Calculated properties

ZrTiN2 (P4/mmm, #123), neutral titanium vacancy defect, 32-atom cell, from the pure elements
functional: DFT (LDA)
defect formation energy: 3.40 eV

3R-WS2 (R3m, #160), two-dimensional (2D) nanosheet, 1 layer
functional: DFT (LDA)
IP: 5.93 eV
expt.: WS2 (R3m): ionisation energy = 5.74 eV (film, 1 layer)

α-CaF2(1 1 1) surface, 6.4 Å film
functional: WC
IP: 8.03 eV
expt.: CaF2 (Fm-3m): ionisation energy = 11.96 eV (printed as work function, Fermi energy plus half the gap)

SnO2 (P3121, #152)
functional: DFT-PBE
cell volume per atom: 18.0 A^3/atom
expt.: SnO2 (P42/mnm): volume = 11.91 Å³/atom (diffraction)

NaBiS2, (11-20) film, about 8 Å thick ({110} on the underlying cubic axes), with Y for the outermost Bi
functional: DFT-HSE06
computed bandgap energy: 3.47 eV

NiPtAg6Cu8 (Pm, #6)
functional: PW91
computed bandgap energy: 0.00 eV

TiBr3 (R-3), neutral Ti-on-Br antisite, 32-atom cell
functional: PBE+D3(BJ)
remark: doubtful: the average over energy may be far from the value at the Fermi level itself, and can even change the other way
density of states within about 0.4 eV of the Fermi energy: 0.606 states/eV per atom

TaGe2, (0001)-oriented film, about 11 Å thick
functional: DFT-PBEsol
work function φ: 4.39 eV

behierite (BTaO4)
functional: HSE06@PBE
computed bandgap energy: 5.44 eV

zinc-blende ZnS (F-43m), (110) surface, 3.8 Å film
functional: revPBE+D3
IP: 6.06 eV
expt.: ionisation energy = 7.5 eV ((110) face, photoemission)

SiAs2O7 (P21/c, #14)
functional: DFT-PBE
remark: doubtful: it includes the strain energy of another functional's geometry
E_f: -1.37 eV/atom

NbWSe4 (Cm, #8), two-dimensional (2D) nanosheet, 2 layers
functional: PBE+D3(BJ)
density of states within about 0.2 eV of the Fermi energy: 0.539 states/eV per atom

SrYCoO4(1 0 0) surface (I4mm, #107), 5.5 Å film
functional: r2SCAN+rVV10
work function φ: 3.34 eV

CdTe(1 1 0) surface, 6.9 Å film
functional: HSE06@PBE
computed direct band gap: 2.238 eV
expt.: bulk CdTe (F-43m): band gap = 1.5 eV (bulk)

Al2PAs (Pmn21, #31)
functional: DFT-PBEsol
Hill shear modulus: 42.37 GPa
Young's modulus E in the Hill approximation: 107.9 GPa
Hill-averaged Poisson ratio: 0.274
empirical Vickers hardness estimate: 6.398 GPa
longitudinal sound speed in the polycrystalline material: 6.666 km/s

TaAs(1 0 0) surface (I41md, #109), 8.7 Å film
functional: DFT-HSE06
remark: doubtful: the step to a band edge, which was taken from another method's bands, may not hold here
computed bandgap energy: 0.00 eV